First-principles data

| formula | symmetry | system | measured | method | remark | volume [Å³ per atom] |
|---|---|---|---|---|---|---|
| hexagonal Li1 P1 Sr1 | P63/mmc | - | - | PBEsol | - | 21.6 |
| tetragonal Pd2 Si2 Ti1 Zr1 | P-4m2 | - | - | PBEsol | - | 17.4 |
| rhombohedral Cu1 Mg2 O6 Rh1 | R3 | - | - | PBEsol | - | 9.9 |
| triclinic Co6 Ni4 Pd1 Pt3 | P1 | - | - | EAM (force field) | - | 12.0 |
| trigonal Al1 Ba2 Ga1 H2 Sn2 | P3m1 | - | - | PBEsol | - | 23.2 |
| tetragonal Co4 Hf5 Nb1 | P4/mmm | - | - | HSE06 | - | 17.3 |
| Ga3In4As4Sb3 | R3m | - | - | PBEsol | - | 28.4 |
| cubic Se1 Zn1 | Fm-3m | P = 4 GPa | Se1 Zn1 (F-43m) at ambient pressure: volume = 22.55 Å³/atom (diffraction) | r2SCAN | - | 18.0 |
| AuCuZn4 | C2/m | - | - | BEEF-vdW | - | 15.1 |
| tetragonal ordered In0.8Ga0.2N | I-4 | - | - | PET-OMat-S (machine-learned potential) | - | 15.1 |
| tetragonal Au4 Ba2 Ga1 Zn3 | P-4m2 | biaxially strained by +3% in the (001) plane | - | MACE-MPA-0 (machine-learned potential) | - | 24.1 |
| hexagonal B2 Fe1 | P6/mmm | - | volume = 8.12 Å³/atom (diffraction) | PBEsol | - | 7.1 |
| trigonal Bi2 Rb1 Tl1 Zn2 | P-3m1 | - | - | PET-OMat-S (machine-learned potential) | - | 34.6 |
| tetragonal Ag1 Fe1 Ni2 | P4/mmm | - | - | SevenNet-0 (machine-learned potential) | doubtful: it relaxed to a cell whose proportions differ from the given one's by over 8% | 13.0 |
| L10 NiPt | P4/mmm | +1.2% biaxial strain in the (100) plane | - | LDA | doubtful | 12.7 |
| cubic Li2 O8 Ti3 Zn1 | P213 | biaxially strained by +0.8% in the (001) plane | - | PBEsol | - | 10.4 |
| monoclinic C2H8ZnN2O4Te2 | P21/c | P = 8 GPa | - | rVV10 | doubtful: the cell isn't fully relaxed | 10.7 |
| cubic Cl3 Mo1 | Pm-3m | P = 0.5 GPa | Cl3 Mo1 (C2/c) at ambient pressure: volume = 22.32 Å³/atom (diffraction) | SCAN | - | 26.8 |
| rhombohedral Cr2 Ta5 | R-3m | biaxially strained by -1.5% in the (0001) plane | - | optPBE-vdW | - | 16.2 |
| orthorhombic Ag1 Cu1 Hf1 Rb2 Te4 | C222 | P = 3 GPa | - | r2SCAN | - | 30.4 |
| monoclinic O2 Te1 | C2/c | - | O2 Te1 (P41212): volume = 14.66 Å³/atom (diffraction) | rev-vdW-DF2 | - | 15.6 |
| cubic Si2 Sr1 | P4332 | - | volume = 23.26 Å³/atom (diffraction) | r2SCAN | - | 23.3 |
| monoclinic Ge4 Ni1 Pd2 Pt1 | Pm | [001] axis strained uniaxially by +4.5% | - | SOGGA | - | 15.3 |
| monoclinic Bi4 S1 Sc6 Se1 | C2 | - | - | PBEsol | - | 23.5 |
| orthorhombic Cl1 Ge1 H3 | Cmc21 | P = 1 GPa | - | r2SCAN+D3(BJ) | - | 14.5 |
| K4AuI2Cl | Imma | - | - | HSE06 | - | 40.8 |
| triclinic Hf1 S5 Te1 Zr2 | P1 | - | - | r2SCAN+D3(BJ) | - | 24.5 |
| triclinic Bi6 S2 Se4 Te3 | P-1 | - | - | HSE06+D3 | - | 30.4 |
| rhombohedral Hf2 Mn3 Ta1 | R-3m | - | - | PBEsol | - | 15.1 |
| rhombohedral In4 S1 Se1 Te2 | R3m | biaxially strained by +1.5% in the (0001) plane | - | r2SCAN+D3(BJ) | - | 32.2 |
| tetragonal Al3 Co2 Ni1 | P4/mmm | - | - | EAM (force field) | - | 13.2 |
| Ti6W5Rh | Immm | - | - | r2SCAN | - | 15.7 |